{"compound": "YInSc2Al2N6", "space_group": "C2", "method": "DFT-PBE", "cell length a [Å]": 5.539, "cell parameter along the b axis [Å]": 9.524, "c [Å]": 5.536, "theoretical density [g/cm^3]": 5.256, "⟨d_NN⟩ [Å]": 2.141, "β (conventional cell) [deg]": 111.0}
{"compound": "hexagonal Laves phase CaMg2", "method": "DFT-PBEsol", "remark": "doubtful: the k-mesh, or the interpolation on it, may be too coarse", "cell length a [Å]": 6.228, "c [Å]": 9.861, "measured": "a = 6.23, c = 10.12 Å (hexagonal, phase in as-cast multiphase Mg-Ca-Mn-Zr-Y alloy, XRD)"}
{"compound": "tetragonal YOCl", "space_group": "P4/nmm", "system": "+3% biaxial strain in the (110) plane", "method": "DFT-PBE", "cell length a [Å]": 3.937, "c [Å]": 6.959, "theoretical density [g/cm^3]": 4.325, "⟨d_NN⟩ [Å]": 2.529, "shortest O–neighbor distance in the first coordination shell [Å]": 2.260, "longest O bond length in the first coordination shell [Å]": 2.260, "measured": "unstrained YOCl (P4/nmm): a = 3.895, c = 6.584 Å (powder X-ray diffraction)"}
{"compound": "Pt2Mo-type VNi2", "method": "DFT-PBEsol", "cell length a [Å]": 2.495, "cell parameter along the b axis [Å]": 3.521, "c [Å]": 7.503, "theoretical density [g/cm^3]": 8.479, "⟨d_NN⟩ [Å]": 2.487, "measured": "a = 2.559, b = 3.549, c = 7.641 Å (diffraction, on the paper's own axes)"}
{"compound": "tetragonal Mn3ZnF8", "space_group": "P-42m, tetragonal", "method": "DFT-PBEsol", "cell length a [Å]": 5.166, "c [Å]": 5.171, "theoretical density [g/cm^3]": 4.598, "⟨d_NN⟩ [Å]": 2.056, "shortest Mn–neighbor distance in the first coordination shell [Å]": 2.131, "longest Mn bond length in the first coordination shell [Å]": 2.365}
{"compound": "orthorhombic Ta3Mo2C5", "space_group": "Immm, orthorhombic", "system": "+2% biaxial strain in the (100) plane", "method": "DFT-PBE", "cell length a [Å]": 3.086, "cell parameter along the b axis [Å]": 4.526, "c [Å]": 16.05, "theoretical density [g/cm^3]": 11.78, "⟨d_NN⟩ [Å]": 2.220, "shortest Ta–neighbor distance in the first coordination shell [Å]": 2.214}
{"compound": "Co2NiSi6", "space_group": "I4/mmm", "method": "DFT-PBEsol", "cell length a [Å]": 3.766, "c [Å]": 15.98, "theoretical density [g/cm^3]": 5.056, "⟨d_NN⟩ [Å]": 2.293, "shortest Ni–neighbor distance in the first coordination shell [Å]": 2.325, "longest Ni bond length in the first coordination shell [Å]": 2.325}
{"compound": "cubic dititanium carbide", "space_group": "Fd-3m, cubic", "method": "DFT-PBEsol", "cell length a [Å]": 8.550, "theoretical density [g/cm^3]": 4.580, "⟨d_NN⟩ [Å]": 2.089, "shortest Ti–neighbor distance in the first coordination shell [Å]": 2.089, "longest Ti bond length in the first coordination shell [Å]": 2.089, "measured": "a = 8.6 Å (ordered carbon vacancies, 33 at.% C)"}